First-principles data

With HSE06 hybrid DFT, we obtain for Hf1 Pd4 Pt2 Zr1 (P4/mmm, #123) a theoretical bandgap energy of 0.0 eV.
With OFR2, we obtain for Au1 Pd2 V1 (R-3m, #166) a mean density of states in a window of roughly ±0.2 eV centred on EF of 0.876 states/eV per atom and a ⟨vF⟩ of 4.210 10⁵ m/s.
Calculations on Hf1 Li1 Pd2 (Fm-3m, #225) with PBEsol+DMFT yield a highest long-lived on-site d-electron moment in the paramagnetic (PM) phase of 0.017 Bohr magnetons, a max. d-shell μ_inst of 0.746 Bohr magnetons and an effective mass enhancement of 1.007.
Calculations on CsTaCl3 (P63/mmc) with r2SCAN meta-GGA yield a formation energy per atom of -1.4 eV per atom.
With DFT (PBEsol), we obtain for Ca3Zn2CdS3Se3 (Cm) a formation energy per atom of -1.2 eV per atom.
Calculations on BaAg2SiSe2Te2 (Fmm2) (+3% uniaxial strain along [001], other dimensions held) with WC yield a theoretical direct band gap of 0.812 eV.
With rVV10, we obtain for Mn1 Nb1 Ni2 (I4/mmm, #139) (parallel spins) a mean density of states in a window of roughly ±0.4 eV centred on EF of 0.839 states/eV per atom, a degree of spin polarisation around EF of -21.79 % and a highest spin moment of any atom of 2.174 Bohr magnetons.
With RPA@r2SCAN, we obtain for Mn2 O6 Sn1 Zn1 (R3, #146) (ferromagnetic configuration) a formation energy per atom of -1.9 eV per atom.
Calculations on C6H4Br2O2Se (Pc, #7) (under 0.5 GPa) with MS-B86bl (remark: doubtful) yield an electron effective mass m* of 1.17 m₀.
Calculations on C4HN5 (P21/c, #14) (+1% [100] uniaxial strain) with evGW0@r2SCAN yield a theoretical bandgap energy of 7.2 eV.
With r2SCAN meta-GGA, we obtain for Co1 Ni1 Sn2 Sr1 (P4/nmm, #129) a volume per atom of 21 Å3/atom.
Calculations on Au1 K3 Na2 O2 Te1 (P-4m2, #115) with DFT (PBEsol) yield a volume per atom of 26 Å3/atom.
With r2SCAN+rVV10, we obtain for Cd1 O2 S12 Si4 Sr4 Zn1 (P-4, #81) an electron effective mass m* of 0.41 m₀.
Calculations on Ca2 Sb2 Se1 Sr2 (I4/mmm, #139) with r2SCAN meta-GGA yield a formation energy per atom of -1.4 eV per atom.
Calculations on GeS2 (I-42d) (+1.5% uniaxial strain along [001]) with DFT (PBEsol) yield an E_strain of 0.244 meV/atom and a uniaxial normal stress (compression negative) of 0.221 GPa.
With WC, we obtain for Br1 Cu1 Hg1 I1 (P3m1, #156) a volume per atom of 31 Å3/atom.
With r2SCAN+D3(BJ)-ATM, we obtain for Nb2WVS8 (Pmm2) a mean density of states in a window of roughly ±0.4 eV centred on EF of 0.313 states/eV per atom and a highest spin moment of any atom of 1.243 Bohr magnetons.
With PET-OMat-S (machine-learned potential), we obtain for Mo1 Ru3 (Pmm2, #25) a volume per atom of 14 Å3/atom.
Calculations on Al1 Mo2 Ti3 (P4/mmm, #123) (under 12 GPa) with HSE06 hybrid DFT yield a volume per atom of 15 Å3/atom.
With PET-MAD-S 1.6+D3(BJ) (machine-learned potential), we obtain for S9 Sb2 Si3 (P63/m, #176) ((0001) in-plane biaxial strain of -2%) a volume per atom of 25 Å3/atom.
Calculations on Hf1 Nb1 O6 Pb2 (I4mm, #107) with HSE06 hybrid DFT (remark: doubtful: it includes the strain energy of another functional's geometry) yield a ΔE (vs. P4/mmm phase) of -6.12 meV/atom.
With HSE06 hybrid DFT, we obtain for C1 Se2 (Pa-3, #205) (under 1 GPa) a theoretical bandgap energy of 3.0 eV.
Calculations on Ca2 Sn2 Zn1 (C2/m, #12) with r2SCAN+SOC yield a formation energy per atom of -0.6 eV per atom.
Calculations on chalcopyrite CuGaTe2 (+0.5% [110] uniaxial strain) with evGW@r2SCAN yield a theoretical bandgap energy of 1.1 eV. Measurements on unstrained CuGaTe2 (I-42d) find a band gap of 1.2 eV.